{"compound": "orthorhombic Cu₅RuAl₆", "space_group": "Cmmm, orthorhombic", "method": "PET-OMat-S (machine-learned potential)", "bulk modulus [GPa]": 131}
{"compound": "Ta2Nb2AsP7", "space_group": "P1", "method": "hybrid DFT (HSE06)", "calculated band gap [eV]": 0.00}
{"compound": "monoclinic Bi₄Te₄SeS", "space_group": "P2/m, monoclinic", "system": "-1.5% uniaxial strain along [010]", "method": "HSE06+D3", "lattice constant a [Å]": 7.410, "lattice constant b [Å]": 4.198, "lattice constant c [Å]": 10.57, "density [g/cm³]": 7.587, "mean distance to the nearest neighbour [Å]": 3.014, "shortest distance from Bi to its first shell of neighbours [Å]": 3.000}
{"compound": "KLaHf2O6", "space_group": "P4/mmm", "method": "MACE-MPA-0 (machine-learned potential)", "bulk modulus [GPa]": 172}
{"compound": "cubic CSe₂", "space_group": "Pa3̄, cubic", "method": "hybrid DFT (HSE06)", "calculated band gap [eV]": 3.19}
{"compound": "monoclinic Ag₂AsF₈", "space_group": "C2/m, monoclinic", "method": "rev-vdW-DF2", "density [g/cm³]": 4.590, "mean distance to the nearest neighbour [Å]": 1.930, "lattice constant a [Å]": 9.662, "lattice constant b [Å]": 7.520, "lattice constant c [Å]": 4.409, "β of the conventional cell [°]": 91.24}
{"compound": "beta-WB", "space_group": "Cmcm", "system": "-1.2% biaxial strain in the (001) plane", "method": "hybrid DFT (HSE06)", "volume [Å³ per atom]": 10.1, "lab value": "unstrained WB (I41/amd): volume 10.27 Å³/atom (diffraction)"}
{"compound": "Mn3Cu3Se8", "space_group": "R-3m", "system": "spins up-up-down", "method": "DFT (LDA)", "magnetic moment [μB per atom]": 0.15}
{"compound": "triclinic Cu₂ZnSnO₄", "space_group": "P1̄, triclinic", "system": "P-1 order", "method": "DFT (PBEsol)", "energy relative to the C2/m order [meV/atom]": -1.209}
{"compound": "cubic Hf₃TaC₄", "space_group": "Pm3̄m, cubic", "method": "TPSS", "formation energy [eV per atom]": -1.05}
{"compound": "cubic Mg₂Cu", "space_group": "Fm3̄m, cubic", "method": "DFT (PBEsol)", "bulk modulus [GPa]": 49}
{"compound": "Ti12Cu3Ni", "space_group": "I4/mmm", "method": "hybrid DFT (HSE06)", "density of states within about 0.4 eV of the Fermi level [states/eV per atom]": 0.692}
{"compound": "tetragonal Y₂O₂Te", "space_group": "I4/mmm, tetragonal", "system": "+2% biaxial strain in the (110) plane", "method": "optB88-vdW", "remark": "doubtful", "electron effective mass [electron masses]": 1.89}
{"compound": "cubic CoNi₇", "space_group": "Fm3̄m, cubic", "method": "TASK", "density of states within about 0.2 eV of the Fermi level [states/eV per atom]": 1.348, "spin polarisation near the Fermi level [%]": -83.27, "largest spin moment on one atom [μB]": 2.065}
{"compound": "monoclinic CuIrI₆", "space_group": "C2/m, monoclinic", "method": "PBEsol+DMFT", "largest lasting moment of a d shell in the paramagnet [μB]": 0.004, "largest instantaneous moment of a d shell [μB]": 0.171, "mass enhancement of the quasiparticles": 1.000}
{"compound": "BaHgIn", "space_group": "P63/mmc", "method": "DFT (PBEsol)", "remark": "doubtful", "density of states within about 0.2 eV of the Fermi level [states/eV per atom]": 0.603}
{"compound": "orthorhombic LaCoO₃", "space_group": "Imma, orthorhombic", "system": "at 3 GPa", "method": "SOGGA", "density of states within about 0.2 eV of the Fermi level [states/eV per atom]": 0.732, "spin polarisation near the Fermi level [%]": -62.73, "largest spin moment on one atom [μB]": 0.965}
{"compound": "tetragonal Nb₅Mo₃", "space_group": "P4/mmm, tetragonal", "method": "hybrid DFT (HSE06)", "formation energy [eV per atom]": -0.13}
{"compound": "hexagonal Ba₂SrI₆", "space_group": "P6̄2m, hexagonal", "system": "+0.8% uniaxial strain along [11-20]", "method": "DD-RSH-CAM", "calculated band gap [eV]": 4.46}
{"compound": "tetragonal Ba₂FeIr₄Ge₃", "space_group": "P4̄m2, tetragonal", "method": "DFT (PBEsol)", "formation energy [eV per atom]": -0.38}
{"compound": "tetragonal Np", "space_group": "P4/nmm, tetragonal", "system": "+3.6% biaxial strain in the (001) plane", "method": "hybrid DFT (HSE06)", "density of states within about 0.2 eV of the Fermi level [states/eV per atom]": 1.443, "mean Fermi velocity [10⁵ m/s]": 2.587, "energy relative to the unstrained cell [meV/atom]": 87.38, "mean in-plane stress, positive in tension [GPa]": 18.68}
{"compound": "trigonal RbAgSiBr₆", "space_group": "P312, trigonal", "method": "hybrid DFT (HSE06)", "electron effective mass [electron masses]": 0.69}
{"compound": "TaAu", "space_group": "P4/mmm", "method": "hybrid DFT (HSE06)", "formation energy [eV per atom]": -0.02}
{"compound": "monoclinic MgCd₂Te₃", "space_group": "Cc, monoclinic", "system": "+1% uniaxial strain along [010], other dimensions held", "method": "DFT (r2SCAN)", "electron effective mass [electron masses]": 0.14}